{"formula": "cubic BaNbO3", "case": "biaxial ε∥ = -0.5%, (111) plane", "xc": "DFT-r2SCAN", "volume [Å3/atom]": 14, "experiment": "unstrained BaNbO3 (Pm-3m): volume 13.18 Å³/atom (diffraction)"}
{"formula": "Cu2GeTe3 (copper germanium telluride)", "sg": "Imm2, no. 44", "case": "at a pressure of 2 GPa", "xc": "DFT-HSE06", "volume [Å3/atom]": 26}
{"formula": "ZrGa2-type TiAl2", "xc": "vdW-DF2", "volume [Å3/atom]": 17, "experiment": "volume 16.09 Å³/atom (diffraction)"}
{"formula": "YRu3AlP", "sg": "P-6m2, no. 187", "xc": "PET-OMat-S (machine-learned potential)", "volume [Å3/atom]": 16}
{"formula": "AuPTe2", "sg": "Pm, no. 6", "xc": "rev-vdW-DF2", "volume [Å3/atom]": 28}
{"formula": "Ru3Pt2Ag", "sg": "Cm, no. 8", "xc": "DFT-PBEsol", "volume [Å3/atom]": 14}
{"formula": "C28H16N2", "sg": "C2/c, no. 15", "case": "at a pressure of 3 GPa", "xc": "DFT (LDA)", "volume [Å3/atom]": 8, "experiment": "C28H16N2 (C2/c) at ambient pressure: volume 10.38 Å³/atom (190 K, diffraction)"}
{"formula": "ordered In0.75Ga0.25P0.75As0.25", "sg": "Amm2, no. 38", "xc": "DFT-PBEsol", "volume [Å3/atom]": 25}
{"formula": "ordered Cd0.25Hg0.75Te", "sg": "R3m, no. 160", "xc": "LAK", "volume [Å3/atom]": 38}
{"formula": "ordered Sn0.5Ge0.5Si2C2", "sg": "Cm, no. 8", "case": "at a pressure of 3 GPa", "xc": "DFT-r2SCAN", "volume [Å3/atom]": 13}
{"formula": "HfZr2Pt4Ge2Si2", "sg": "Immm", "xc": "DFT-HSE06", "volume [Å3/atom]": 16}
{"formula": "ordered Cs1.5Na1.5P", "sg": "P3m1, no. 156", "xc": "MACE-MPA-0 (machine-learned potential)", "volume [Å3/atom]": 39}
{"formula": "Ga3Al3N5P", "sg": "Pmm2, no. 25", "xc": "DFT-PBEsol", "volume [Å3/atom]": 12}
{"formula": "POCl3", "sg": "Pmn21, no. 31", "case": "at a pressure of 1.5 GPa", "xc": "HSE06+D3", "volume [Å3/atom]": 25}
{"formula": "Pb3Cd2Te5", "sg": "R-3m, no. 166", "xc": "DFT-r2SCAN", "volume [Å3/atom]": 32}
{"formula": "Cu3Sn4", "sg": "P-3m1, no. 164", "xc": "DFT-PBEsol", "volume [Å3/atom]": 20}